First-principles data

According to DFT-r2SCAN, TaNbV2N4 (space group Pmm2) (remark: doubtful: it includes the strain energy of another functional's geometry) has an enthalpy of formation of -1.29 eV/atom. According to SevenNet-l3i5 (machine-learned potential), Cd4ZnO5 (space group R-3m) has an enthalpy of formation of -1.05 eV/atom. At the PET-OMat-S (machine-learned potential) level, tetragonal Ag3Sn (space group I4/mmm) shows an enthalpy of formation of -0.01 eV/atom. When Ag3Sn (Pmmn) is measured, the formation enthalpy is -18.76 kJ/mol, or -0.04862 eV/atom (298.15 K, solid-state EMF at 327-427 K). According to DFT-PBE, orthorhombic TaAlB4 (space group Pmmm) has an enthalpy of formation of -0.30 eV/atom.